First-principles data

| Formula | Symmetry | Case | Functional | Remark | Result | expt. |
|---|---|---|---|---|---|---|
| buetschliite (C₂CaK₂O₆) | - | sodium substitutional on potassium, 1 of 8 replaced | HSE06 | - | calculated widest gap near the Fermi level 5.954 eV; calculated gap between filled and empty levels 5.954 eV | - |
| rock-salt TiC | Fm-3m | neutral C interstitial, 32-atom cell, Ti-rich | PBEsol | - | defect formation energy 4.8 eV | - |
| InAlO3 | R3c | (11-20) surface, 10.3 Å film | vdW-DF | - | ionization potential 6.7 eV | - |
| W2SSe2Te | Cm | sheet, 2 layers | r²SCAN+D3(BJ) | - | cleavage energy 0.5 J/m² | - |
| monoclinic AlN₄Sc₃ | C2/m, #12 | (010) facet, film thickness 6.2 Å | r2SCAN | doubtful: the cells may differ in a second way, such as a distortion that only some of them made, so their differences needn't come from the stated change | surface energy 2.6 J/m² | - |
| monteponite (cadmium(II) oxide) | - | (001) facet, film thickness 14.1 Å | BLYP | doubtful: it includes the strain energy of another functional's geometry | surface energy 0.3 J/m² | CdO (Fm-3m): mean surface energy = 0.5 J/m² (rough surface enthalpy from heat of dissolution of powder, heat of solution calorimetry) |
| rhombohedral PTe₂Ti₂ | R3̄m, #166 | 2D slab, 3-layer-thick film | LDA | - | calculated band gap 0.0 eV | bulk PTe2Ti2 (rhombohedral tetradymite type, R-3m): band gap = 0 eV (metallic, no gap) |
| monoclinic Hg₃SSeTe₂Zn | Cm, #8 | - | PBEsol | - | volume 29 Å³ per atom | - |